PET-MAD-S 1.6 (machine-learned potential) run on CoNi3Si8 [Pmmm, orthorhombic], (001)-plane biaxial strain: +1% finished: cell volume per atom = 13 Å3/atom
GGA-PBE run on Tm2V5Rh3 [Ibam] finished: cell volume per atom = 18 Å3/atom
GGA-PBEsol run on thorium disilicide [Fm-3m, cubic] finished: cell volume per atom = 25 Å3/atom; vs experiment: ThSi2 (P6/mmm): volume 19.35 Å³/atom (diffraction)
r²SCAN run on Ba2GaTaO6 [P4/mmm, tetragonal] finished: cell volume per atom = 13 Å3/atom
MACE-MPA-0 (machine-learned potential) run on K2CaC2O6 [R-3m], -2% biaxial strain in the (10-10) plane finished: cell volume per atom = 14 Å3/atom; vs experiment: unstrained K2CaC2O6 (R-3m): volume 13.80 Å³/atom (diffraction)
GFN1-xTB (tight binding) run on CuAu-ordered GaInP2 [P-4m2] finished: cell volume per atom = 24 Å3/atom
rVV10 run on GeBi2Te4 [R-3m, rhombohedral] finished: cell volume per atom = 34 Å3/atom; vs experiment: volume 29.61 Å³/atom (diffraction)
LDA run on Li3SrInTe4 [P-43m, cubic] finished: cell volume per atom = 32 Å3/atom